formula, symmetry, case, method, remark, volume [Å³ per atom], observed
Pb3SnTi2O9, #25, -, r2SCAN, -, 13.1, -
NiCo5Pd2, #156, -, PBE, -, 12.2, -
Ni4CuAl5, #83, -, LDA, -, 11.6, -
ordered Mg0.2Zn0.8O, #160, -, rigid-ion Morse (force field), -, 11.7, -
ordered W0.5Mo0.5O3, #123, -, LDA, -, 13.4, -
Mn3Fe3Ge2, P-6m2, -, CHGNet 0.3.0 (machine-learned potential), -, 12.0, -
LuAuSn, #216, pressurized to 1 GPa, PBEsol, -, 23.3, LuAuSn (F-43m) at ambient pressure: volume = 23.58 Å³/atom (diffraction)
LaPt2GeSn, #25, +1.5% uniaxial deformation along [001], PET-OMat-S (machine-learned potential), -, 21.6, -
double perovskite LiBa2ReO6, Fm-3m, -, PBEsol, -, 13.1, -
Ti2Ag, I4/mmm, -, PET-MAD-S 1.6 (machine-learned potential), -, 17.1, -
LiC, Immm, -2.4% biaxial strain in the (001) plane, PBE+D3, -, 11.1, unstrained LiC (Immm): volume = 11.99 Å³/atom (diffraction)
chromous oxide (CrO), #131, biaxially strained by +0.8% in the (001) plane, CHGNet 0.3.0 (machine-learned potential), -, 12.9, -
wolfram (W), -, -, LDA, -, 15.4, volume = 15.85 Å³/atom (diffraction)
Mg2Cd4ZnSe7, #160, +3% uniaxial deformation along [0001], PBEsol, -, 27.1, -
MnFe4Co2, #42, biaxially strained by -0.8% in the (001) plane, MACE-MPA-0 (machine-learned potential), -, 11.4, -
Re3Mn3In2C2, #99, biaxially strained by +0.5% in the (110) plane, PBEsol, not the ground state, 13.1, -